First-principles data

compound  space group  system  theory  result  experiment
MoSe2  C2/m  biaxially strained by +1.5% in the (100) plane  vdW-DF2  strain energy 4.720 meV/atom; average in-plane normal stress (+ tensile, − compressive) 2.106 GPa  -
FeCo3Pt2Ni2  P-4m2  at 4 gigapascals  DFT (PBEsol)  unit-cell edge length a 3.611 Å; cell length c 7.143 Å; mass density 13.19 g cm⁻³; avg. NN distance r_NN 2.530 Å; mean bond length between the Fe site and its 12 nearest neighbours 2.552 Å  -
stannite-type Cu2ZnSnS4  -  under uniaxial strain of +2.25% in the [110] direction, other dimensions fixed  r2SCAN meta-GGA  strain energy 3.803 meV/atom; tension-positive uniaxial stress 2.832 GPa  -
Fe2ZnAl  I4/mmm  FM ordering  DFT-LDA  magnetization M 0.95 μB per atom  -
CsCl-type LuZn  -  biaxially strained by -1.6% in the (001) plane  r2SCAN meta-GGA  density of states within about 0.2 eV of the Fermi energy 0.646 states/eV per atom; ⟨v_F⟩ 5.056 10⁵ m/s; strain energy 2.901 meV/atom; average in-plane normal stress (+ tensile, − compressive) -1.714 GPa  -
BaPb3  Pm-3m  -  SCAN  atomic volume 32.9 Å^3/atom  -
HfIrCuIn  F-43m  -  HSE06 hybrid DFT  density of states within about 0.2 eV of the Fermi energy 0.478 states/eV per atom; ⟨v_F⟩ 5.519 10⁵ m/s  -
MgCd5S2Te4  P3m1  -  DFT (PBEsol)  G_Hill 13.74 GPa; E_Hill 37.40 GPa; elastic stiffness constant C11 63.51 GPa; elastic stiffness constant C12 36.70 GPa; elastic stiffness constant C13 32.23 GPa  -
Cu3IrCd8  Pm-3m  -  r2SCAN meta-GGA  atomic volume 20.4 Å^3/atom  -
Rb2FeF5  P4/mmm  -  PET-OMat-S (machine-learned potential)  atomic volume 20.3 Å^3/atom  Rb2FeF5 (Pnma): volume = 16.48 Å³/atom (diffraction)
MnPdNi6  P-6m2  -  r2SCAN meta-GGA  magnetization M 1.06 μB per atom  -
Pb2SnS3  Amm2  under uniaxial strain of -1.5% in the [001] direction  r2SCAN+rVV10  atomic volume 24.9 Å^3/atom  -